PBEsol gives Sn3Zn2O8 (P6_3mc) (-2% biaxial strain in the (0001) plane) a lattice parameter a of 6.143 Å, a lattice constant c of 9.521 Å, a density ρ of 6.563 g cm⁻³, a mean nearest-neighbour (NN) spacing of 2.015 Å, a minimum distance from O to its nearest neighbors of 1.976 Å and a maximum first-shell O–neighbour separation r_max of 2.246 Å.
PBEsol predicts that ordered Sn0.25Si0.75O2 (C2) (at 9 GPa) has a lattice parameter a of 6.408 Å, a lattice constant b of 6.245 Å, a lattice constant c of 6.752 Å, a density ρ of 4.068 g cm⁻³, a mean nearest-neighbour (NN) spacing of 1.651 Å and a minimum distance from Si to its nearest neighbors of 1.612 Å.
PBEsol gives Al3Ga3N3As2P (P31m) (-3.6% biaxial strain in the (0001) plane) a lattice parameter a of 5.917 Å, a lattice constant c of 6.047 Å, a density ρ of 4.645 g cm⁻³, a mean nearest-neighbour (NN) spacing of 2.031 Å, a minimum distance from As to its nearest neighbors of 2.327 Å and a maximum first-shell As–neighbour separation r_max of 2.429 Å.
LDA gives TiHfFe2O6 (R3) (remark: doubtful: the run may have ended in a false, metastable or unconverged electronic or spin state) a lattice parameter a of 4.938 Å, a lattice constant c of 14.08 Å, a density ρ of 7.274 g cm⁻³, a mean nearest-neighbour (NN) spacing of 1.943 Å, a minimum distance from Hf to its nearest neighbors of 2.009 Å and a maximum first-shell Hf–neighbour separation r_max of 2.141 Å.
PBE predicts that Ni8FeMn7 (Fmmm) (+1% uniaxial strain along [100]) has a lattice parameter a of 5.725 Å, a lattice constant b of 11.38 Å, a lattice constant c of 12.13 Å, a density ρ of 7.647 g cm⁻³, a mean nearest-neighbour (NN) spacing of 2.509 Å and a minimum distance from Ni to its nearest neighbors of 2.499 Å.
PBEsol predicts that GaIn5PAs5 (P3m1) (-0.75% biaxial strain in the (0001) plane) has a lattice parameter a of 4.201 Å, a lattice constant c of 20.86 Å, a density ρ of 5.464 g cm⁻³, a mean nearest-neighbour (NN) spacing of 2.559 Å, a minimum distance from P to its nearest neighbors of 2.542 Å and a maximum first-shell P–neighbour separation r_max of 2.564 Å.
PBE predicts that Ni3Pt3Fe2 (Cmmm) (at 10 GPa) has a lattice parameter a of 7.484 Å, a lattice constant b of 7.509 Å, a lattice constant c of 3.583 Å, a density ρ of 14.40 g cm⁻³, a mean nearest-neighbour (NN) spacing of 2.560 Å and a minimum distance from Ni to its nearest neighbors of 2.526 Å.
PBEsol predicts that Sr6CN2Te (P4/mmm) has a lattice parameter a of 5.010 Å, a lattice constant c of 10.09 Å, a density ρ of 4.548 g cm⁻³, a mean nearest-neighbour (NN) spacing of 2.705 Å, a minimum distance from Sr to its nearest neighbors of 2.508 Å and a maximum first-shell Sr–neighbour separation r_max of 2.536 Å.
PBE+D3(BJ) predicts that ordered W0.5Mo0.5O2 (P-6m2) (+2% biaxial strain in the (0001) plane) has a lattice parameter a of 2.873 Å, a lattice constant c of 9.937 Å, a density ρ of 8.037 g cm⁻³, a mean nearest-neighbour (NN) spacing of 2.056 Å, a minimum distance from Mo to its nearest neighbors of 2.052 Å and a maximum first-shell Mo–neighbour separation r_max of 2.052 Å.
PBE+U predicts that ordered EuCl0.4Br1.6 (P4/n) has a lattice parameter a of 11.54 Å and a lattice constant c of 7.117 Å.
PBE predicts that Ag2CuSn (Pmm2) has a lattice parameter a of 4.718 Å, a lattice constant b of 5.987 Å, a lattice constant c of 5.074 Å, a density ρ of 9.222 g cm⁻³, a mean nearest-neighbour (NN) spacing of 2.876 Å and a minimum distance from Ag to its nearest neighbors of 2.856 Å.
PBE predicts that Cd2BaP2 (P-3m1) has a lattice parameter a of 4.451 Å, a lattice constant c of 7.600 Å, a density ρ of 5.401 g cm⁻³, a mean nearest-neighbour (NN) spacing of 2.804 Å, a minimum distance from Ba to its nearest neighbors of 3.265 Å and a maximum first-shell Ba–neighbour separation r_max of 3.265 Å. As measured, it has a = 4.402 Å (powder, Guinier X-ray diffraction).
PBE predicts that ordered Sn0.5Si0.5O2 (C2) has a lattice parameter a of 9.139 Å, a lattice constant b of 5.270 Å, a lattice constant c of 9.180 Å, a density ρ of 3.168 g cm⁻³, a mean nearest-neighbour (NN) spacing of 1.768 Å and a conventional unit-cell parameter β of 91.69 degrees.
PBEsol gives cubic perovskite SnPbO3 a lattice parameter a of 4.079 Å, a density ρ of 9.151 g cm⁻³ and a mean nearest-neighbour (NN) spacing of 2.208 Å. When SnPbO3 (phase not stated) is measured, the density is 8.1 g/cm³.
PBE gives Mo3WNbTa3 (Cmm2) (-0.5% biaxial strain in the (001) plane) a lattice parameter a of 3.218 Å, a lattice constant b of 4.609 Å, a lattice constant c of 18.11 Å, a density ρ of 13.69 g cm⁻³, a mean nearest-neighbour (NN) spacing of 2.773 Å and a minimum distance from Nb to its nearest neighbors of 2.775 Å.
PBEsol predicts that ZrTiSr2O6 (Fm-3m) has a lattice parameter a of 8.024 Å, a density ρ of 5.276 g cm⁻³ and a mean nearest-neighbour (NN) spacing of 2.137 Å.
PBEsol predicts that Ti5VO10 (Amm2) (+3% biaxial strain in the (001) plane) has a lattice parameter a of 10.13 Å, a lattice constant b of 3.896 Å, a lattice constant c of 9.273 Å, a density ρ of 4.087 g cm⁻³, a mean nearest-neighbour (NN) spacing of 1.939 Å and a minimum distance from V to its nearest neighbors of 1.947 Å.
PBEsol predicts that Sc3Al2N5 (R-3m) (-1.5% uniaxial strain along [0001]) has a lattice parameter a of 3.061 Å, a lattice constant c of 36.78 Å, a density ρ of 4.321 g cm⁻³, a mean nearest-neighbour (NN) spacing of 2.139 Å, a minimum distance from Al to its nearest neighbors of 2.083 Å and a maximum first-shell Al–neighbour separation r_max of 2.105 Å.
PBEsol gives MnFePd3Ni3 (P-4m2) (+1% biaxial strain in the (001) plane) a lattice parameter a of 3.716 Å, a lattice constant c of 7.319 Å, a density ρ of 9.961 g cm⁻³, a mean nearest-neighbour (NN) spacing of 2.552 Å, a minimum distance from Mn to its nearest neighbors of 2.627 Å and a maximum first-shell Mn–neighbour separation r_max of 2.697 Å.
PBEsol gives Ni3MgO4 (R-3m) (+1.2% biaxial strain in the (11-20) plane) a lattice parameter a of 5.891 Å, a lattice constant c of 7.231 Å, a density ρ of 6.129 g cm⁻³, a mean nearest-neighbour (NN) spacing of 2.069 Å, a minimum distance from Mg to its nearest neighbors of 2.069 Å and a maximum first-shell Mg–neighbour separation r_max of 2.092 Å.
PBE+D3(BJ) predicts that γ-InSe (+0.8% uniaxial strain along [11-20]) has a lattice parameter a of 4.038 Å, a lattice constant c of 24.85 Å, a density ρ of 5.473 g cm⁻³, a mean nearest-neighbour (NN) spacing of 2.661 Å, a minimum distance from In to its nearest neighbors of 2.660 Å and a maximum first-shell In–neighbour separation r_max of 2.794 Å. Experiment gives unstrained InSe (rhombohedral, R3m) a = 4 Å (X-ray diffraction) and a density of 5.59 g/cm³.
PBEsol gives bcc Cr a lattice parameter a of 2.816 Å, a density ρ of 7.734 g cm⁻³, a mean nearest-neighbour (NN) spacing of 2.439 Å and a smallest separation between any chromium atom and another atom of 2.439 Å. Measurements on Cr (Im-3m) find a = 2.884 Å (bcc, 298 K) and a density of 7200 kg/m³ (at STP).
PBE+D3(BJ) predicts that TaWSe4 (P-3m1) (+1.6% uniaxial strain along [1-100]) has a lattice parameter a of 3.390 Å, a lattice constant c of 25.38 Å, a density ρ of 9.039 g cm⁻³, a mean nearest-neighbour (NN) spacing of 2.565 Å, a minimum distance from W to its nearest neighbors of 2.549 Å and a maximum first-shell W–neighbour separation r_max of 2.563 Å. When unstrained W0.50Ta0.50Se2 (alloy, CdCl2 type, R-3m) is measured, the density is 8.999 g/cm³ (powder, X-ray density).
PBE+U predicts that Ni13Gd3C2 (P6/mmm) has a lattice parameter a of 5.004 Å and a lattice constant c of 10.71 Å.
PBE gives Mg2GaAlIn2O8 (Pm) a lattice parameter a of 5.806 Å, a lattice constant b of 3.348 Å, a lattice constant c of 8.711 Å, a density ρ of 5.059 g cm⁻³, a mean nearest-neighbour (NN) spacing of 1.976 Å and a conventional unit-cell parameter β of 102.9 degrees.
PBEsol gives ordered Hf0.4Zr0.6N (C2/m) (+1.2% biaxial strain in the (010) plane) a lattice parameter a of 10.75 Å, a lattice constant b of 3.174 Å, a lattice constant c of 7.945 Å, a density ρ of 9.865 g cm⁻³, a mean nearest-neighbour (NN) spacing of 2.249 Å and a minimum distance from Hf to its nearest neighbors of 2.234 Å.
PBEsol gives B20 MnSi a lattice parameter a of 4.484 Å, a density ρ of 6.116 g cm⁻³, a mean nearest-neighbour (NN) spacing of 2.267 Å and a smallest separation between any manganese atom and another atom of 2.267 Å. In the lab, it shows a = 4.557 Å (cubic) and a density of 5.88 g/cm³.
PBEsol gives EuGe2-type CaSi2 (P-3m1) (-2.25% biaxial strain in the (11-20) plane) a lattice parameter a of 3.821 Å, a lattice constant c of 4.724 Å, a density ρ of 2.624 g cm⁻³, a mean nearest-neighbour (NN) spacing of 2.541 Å, a minimum distance from Si to its nearest neighbors of 2.348 Å and a maximum first-shell Si–neighbour separation r_max of 2.380 Å. Experimentally, unstrained CaSi2 (C12, R-3m) has a density of 2.5 g/cm³. Experimentally, unstrained CaSi2 (P-3m1) has a = 3.85, c = 5.2 Å (diffraction).
PBEsol predicts that AlGaO3 (R3m) has a lattice parameter a of 3.076 Å, a lattice constant c of 17.54 Å, a density ρ of 5.013 g cm⁻³ and a mean nearest-neighbour (NN) spacing of 1.888 Å.
PBE+D3(BJ) gives NaBH8O7 (P-1) (-1% biaxial strain in the (001) plane) a lattice parameter a of 6.548 Å, a lattice constant b of 6.911 Å, a lattice constant c of 7.283 Å, a density ρ of 1.820 g cm⁻³, a mean nearest-neighbour (NN) spacing of 1.153 Å and a minimum distance from H to its nearest neighbors of 0.978 Å. In experiments on NaBH8O7 (P-1), a = 6.837 Å (single crystal, single-crystal X-ray diffraction, on the paper's own axes). In experiments on unstrained NaBH8O7 (P-1), the density is 1.7 g/cm³.
PBE predicts that AlGa5N4P2 (Cm) has a lattice parameter a of 12.73 Å, a lattice constant b of 3.423 Å, a lattice constant c of 8.171 Å, a density ρ of 4.790 g cm⁻³, a mean nearest-neighbour (NN) spacing of 2.032 Å and a conventional unit-cell parameter β of 106.0 degrees.
rev-vdW-DF2 gives ordered GeS0.25Se0.75 (P2_1) (+2.4% uniaxial strain along [010]) a lattice parameter a of 7.601 Å, a lattice constant b of 4.474 Å, a lattice constant c of 11.49 Å, a density ρ of 5.037 g cm⁻³, a mean nearest-neighbour (NN) spacing of 2.542 Å and a minimum distance from Ge to its nearest neighbors of 2.465 Å.